{"formula": "tetragonal Ba2O6PbRu", "sg": "P4/mmm, #123", "xc": "DFT-PBEsol", "bulk modulus B [GPa]": 110}
{"formula": "orthorhombic AuCu2RhZn4", "sg": "Pmmm, #47", "xc": "SevenNet-l3i5 (machine-learned potential)", "formation energy from the elements [eV atom⁻¹]": -0.22}
{"formula": "monoclinic HfO2", "sg": "C2/m, #12", "xc": "SevenNet-l3i5 (machine-learned potential)", "volume per atom [Å³ per atom]": 14.7, "expt.": "HfO2 (P21/c): volume 11.53 Å³/atom (diffraction)"}
{"formula": "Ti3NiSi4", "sg": "Pmm2", "case": "at 16 GPa", "xc": "DFT-PBE", "electronic DOS in a window of about ±0.2 eV centered on the Fermi energy [states/eV per atom]": 0.633}
{"formula": "NbSiC2", "sg": "P63mc", "xc": "DFT-PBEsol", "electronic DOS in a window of about ±0.4 eV centered on the Fermi energy [states/eV per atom]": 0.404}
{"formula": "rock-salt SrO", "sg": "Fm-3m", "xc": "GW (G0W0 from LDA)", "theoretical band gap Eg [eV]": 5.30, "expt.": "band gap 5.8 eV"}
{"formula": "tetragonal CrMoO6", "sg": "P4/mmm, #123", "xc": "PET-OMat-S (machine-learned potential)", "volume per atom [Å³ per atom]": 13.4}
{"formula": "Au2ZnGeS4", "sg": "I-42m", "xc": "PBE0", "theoretical lowest direct band-gap energy E_dir [eV]": 1.275}
{"formula": "tetragonal AgTi2", "sg": "I4/mmm, #139", "case": "-1% isotropic strain within the (001) plane", "xc": "rev-vdW-DF2", "volume per atom [Å³ per atom]": 17.0}
{"formula": "wurtzite CSi", "xc": "hybrid DFT (HSE06)", "theoretical lowest direct band-gap energy E_dir [eV]": 5.121, "expt.": "CSi (3C, F-43m): smallest direct gap 5.8 eV (X5v-X1c critical point transition, assigned with band calculation, reflectivity)"}
{"formula": "trigonal S2Se4Sn3", "sg": "P3m1, #156", "xc": "hybrid DFT (HSE06)", "theoretical lowest direct band-gap energy E_dir [eV]": 1.555}
{"formula": "InGaP2", "sg": "Cm", "case": "+0.5% biaxial strain in the (001) plane", "xc": "DFT-PBEsol", "theoretical band gap Eg [eV]": 0.92, "expt.": "unstrained InGaP2 (alloy, F-43m): band gap 1.9 eV (295 K)"}